Cr3B4 (Immm) by r²SCAN+rVV10 → lattice constant a 2.923 Å, lattice constant b 2.982 Å, lattice constant c 12.864 Å [expt.: a = 2.952, b = 2.986, c = 13.02 Å (diffraction, on the paper's own axes)]
BaCrO4 (Pnma) by r²SCAN+D3 → energy of formation -2.61 eV per atom [expt.: formation enthalpy = -1428 kJ/mol (298 K)]
rock-salt NbC by vdW-DF2 → net moment 0.00 μB per atom
A15 Nb3Ir by RPBE → longitudinal speed of sound 5.57 km/s, transverse speed of sound 3.00 km/s, Debye temperature 381 K [expt.: Debye temperature = 377 K (calorimetric, specific heat)]
Nd2Te3 (Pnma) by vdW-DF-cx → lattice constant a 12.245 Å, lattice constant b 4.378 Å, lattice constant c 11.799 Å [expt.: a = 12.186, b = 4.387, c = 11.869 Å (153 K, diffraction, on the paper's own axes)]
long-period superstructure epsilon-Cu3Sn by rVV10 → lattice constant a 5.602 Å, lattice constant b 49.316 Å, lattice constant c 4.325 Å [expt.: a = 5.519, b = 47.768, c = 4.332 Å (293 K, diffraction, on the paper's own axes)]
Hg3AsS4Cl (P63mc), on the r2SCAN structure by an optimally tuned hybrid with spin-orbit coupling → calculated band gap 2.65 eV [expt.: optical gap = 2.41 eV (taken as an indirect gap, at room temperature, from a Tauc plot of absorption, on a single crystal)]
Tm2ZnS4 (Pnma), on the r2SCAN structure by G0W0 from r²SCAN (remark: 4f levels left out) → calculated least direct gap 4.06 eV [expt.: band gap = 3.6 eV (olivine type)]
wurtzite BeO (P63mc) by HSE06 (remark: the highest of several in any direction) → LO phonon at Γ 1120 cm⁻¹ [expt.: zone-centre LO phonon = 32.7 THz]
KSi2P3 (C2/c) by revPBE → energy of formation -0.36 eV per atom
Al2W3O12 (Pbcn) by revPBE → bulk modulus 69 GPa
o-TbMnO3 by AM05 (remark: in its own antiferromagnetic order; 4f moments left out) → net moment 0.00 μB per atom